Calculated properties

Compound & Symmetry & Case & Method & Remark & Result & lab value \\
\hline
PbTe (lead monotelluride) & P6$_3$/mmc, hexagonal & - & DFT-HSE06 & - & theoretical smallest direct band-gap energy E$_g$,dir 0.99 eV & PbTe (rocksalt, Fm-3m): smallest direct gap 0.32 eV (300 K) \\
DyPd2In & Fm-3m & - & a learned potential, at 300 K with vibrations, on a structure that the potential relaxed and DFT didn't & - & V(300 K) from an ML potential including phonons 19.04 Å^3/atom & volume 18.97 Å³/atom (diffraction) \\
η-Ti3N2 & R-3m & - & r2SCAN+rVV10, from the optical spectrum & - & intraband plasma energy ħω_p 2.84 eV & - \\
Na$_5$Li$_4$Ta$_3$S$_{12}$ & P2/c, monoclinic & - & DFT-r2SCAN & - & net magnetic moment μ 0.00 μB/atom & - \\
BaMg7Hg2 & P4/mmm & wavelength: 633, thickness: 10 & PBEsol, for the best-conducting or the mean polarisation & - & energy of the lowest-lying plasmon mode for the most conducting or the mean polarization 9.25 eV & - \\
KAsO2 & Ama2 & - & DFT-HSE06 & without LO-TO splitting & highest-frequency Γ mode without LO–TO splitting 830 cm-1 & - \\
LuRh$_3$B$_2$ & P6/mmm, hexagonal & - & r2SCAN+rVV10 & - & D(E$_F$) 0.354 per eV per atom & - \\
KIr2P2 & I4/mmm & - & DFT-r2SCAN & - & transport spin polarization (negative if minority spins dominate) 0.0 % & - \\
NaCa2Mg5Pd2 & P4/mbm & - & r2SCAN, from the optical spectrum & - & intraband plasma energy ħω_p 4.66 eV & - \\
Li2Te & Pn-3m & - & DFT-r2SCAN & - & enthalpy of formation -0.86 eV/atom & Li2Te (Fm-3m): formation enthalpy -85 kcal/mol (298 K) \\
AuScGeTe$_3$ & R3m, rhombohedral & - & r2SCAN+rVV10 & - & theoretical bandgap energy 0.23 eV & - \\
InGa$_2$Se$_2$S & P1, triclinic & - & DFT-HSE06 & - & theoretical bandgap energy 1.82 eV & - \\